Simulation summary

hexagonal Pd2Ge (space group P-62m), +2% biaxial strain in the (0001) plane | HISS | calculated bandgap energy 0.00 eV
trigonal Ga6Se5S (space group P3m1, no. 156), pressurized to 3 GPa | HSE06+D3(BJ) | calculated bandgap energy 1.48 eV
orthorhombic Cs2H2FBr3 (space group Fmm2, no. 42) | HSE06 hybrid DFT | calculated bandgap energy 5.15 eV
Sn3Zn3Te5Se (space group Cm) | r2SCAN+rVV10 | calculated bandgap energy 0.29 eV
VGeP (space group P4/nmm) | DFT (PBEsol) | calculated bandgap energy 0.00 eV
cubic Cs2KIrBr6 (space group Fm-3m, no. 225) | HSE06 hybrid DFT | calculated bandgap energy 3.03 eV
AgSn2 (space group I4/mcm) | TPSS | calculated bandgap energy 0.00 eV
tetragonal InRh2NiC (space group P4/mmm, no. 123) | DFT-LDA | calculated bandgap energy 0.00 eV
tetragonal NaIn3P2Se2 (space group P-4m2, no. 115) | r2SCAN meta-GGA | calculated bandgap energy 1.17 eV
tetragonal Zr7Mo (space group P4/mmm, no. 123), fixed Ta7Mo cell | r2SCAN meta-GGA | calculated bandgap energy 0.00 eV
orthorhombic YRuAl2 (space group Cmcm, no. 63) | DFT (PBEsol) | calculated bandgap energy 0.00 eV
monoclinic Ba2SrCdS4 (space group P2/m, no. 10) | evGW@r2SCAN | calculated bandgap energy 3.45 eV
orthorhombic ordered Hg0.25Zn0.75Se0.25Te0.75 (space group Pmm2, no. 25) | DFT-LDA | calculated bandgap energy 0.39 eV
cubic Ba2ScTaO6 (space group Fm-3m, no. 225), fixed Ba2FeTaO6 cell | HSE06 hybrid DFT | calculated bandgap energy 4.80 eV [expt.: unstrained Ba2ScTaO6 (Fm-3m): band gap = 4.66 eV (powder, diffuse reflectance)]
monoclinic PbZn3SSe3 (space group Cm, no. 8) | HSE06 hybrid DFT | calculated bandgap energy 1.69 eV
trigonal ordered Hf0.5Zr0.5S0.75Se1.25 (space group P3m1, no. 156), biaxial ε∥ = +3%, (0001) plane | r2SCAN+D3(BJ) | calculated bandgap energy 0.91 eV
orthorhombic platinum monogermanide, biaxial ε∥ = -1.5%, (001) plane | r2SCAN+D3(BJ)-ATM | calculated bandgap energy 0.00 eV [expt.: unstrained PtGe (Pnma): band gap = 0 eV (a metal, no gap)]
orthorhombic ordered KCuSe0.25S0.75 (space group Imm2, no. 44), biaxial ε∥ = -1.2%, (010) plane | HSE06 hybrid DFT | calculated bandgap energy 1.43 eV
rhombohedral ordered Mg0.25Zn0.75S0.5Se0.5 (space group R-3m, no. 166), fixed MgCd3S2Se2 cell | HISS | calculated bandgap energy 0.69 eV
orthorhombic calcium metagermanate (CaGeO3) (space group Cmcm, no. 63), fixed CaSnO3 cell | HSE06 hybrid DFT | calculated bandgap energy 2.96 eV
HfSeH2 (space group Pmn21), +2% uniaxial strain along [100], other dimensions held | r2SCAN meta-GGA | calculated bandgap energy 0.38 eV
hexagonal KRhO2 (space group P63/mmc, no. 194) | HLE16 | calculated bandgap energy 1.40 eV
LuO3 (space group Cmcm), +1% biaxial strain in the (001) plane | DFT (PBEsol) | calculated bandgap energy 0.00 eV
C54 TiSi2 (space group Fddd), -2.4% uniaxial strain along [100] | HSE06 hybrid DFT | calculated bandgap energy 0.00 eV [expt.: unstrained TiSi2 (face-centred orthorhombic, Fddd): band gap = 0 eV (a metal, no gap)]
monoclinic MoOBr2I2 (space group C2/m, no. 12), (001)-plane biaxial strain: +1.5%, cell clamped out of plane | HSE06 hybrid DFT | calculated bandgap energy 0.00 eV
PtAg5 (space group Cmmm) | HSEsol | calculated bandgap energy 0.00 eV
In5Ga2AsSb6 (space group R3m) | HSE06 hybrid DFT | calculated bandgap energy 0.00 eV
NiP2 (space group P21/c) | DFT (PBEsol) | calculated bandgap energy 0.00 eV [expt.: NiP2 (C2/c): optical gap = 0.73 eV (298 K)]
monoclinic ordered Al0.5Ga0.5SbO4 (space group P2, no. 3) | HSE06 hybrid DFT | calculated bandgap energy 3.70 eV
orthorhombic Y2GeSi2 (space group Immm, no. 71) | DFT-LDA | calculated bandgap energy 0.00 eV
CsCP (space group R3m) | HISS+SOC | calculated bandgap energy 4.82 eV
tetragonal CsNaHgSe2 (space group I-4m2, no. 119) | HSE06 hybrid DFT | calculated bandgap energy 1.39 eV